- monoclinic bismuth phosphate [C2]: r2SCAN volume 13.5 Å³/atom; vs expt.: BiPO4 (P21/m): volume 13.44 Å³/atom (diffraction)
- orthorhombic LuPt$_2$ [Imma]: r2SCAN volume 19.2 Å³/atom
- tetragonal Th$_2$N$_2$Te [I4/mmm]: r2SCAN+rVV10 volume 21.9 Å³/atom; vs expt.: volume 21.81 Å³/atom (diffraction)
- Ag2Nb4O11 [R3c]: r2SCAN volume 12.2 Å³/atom; vs expt.: Ag2Nb4O11 (Cc): volume 12.12 Å³/atom (diffraction)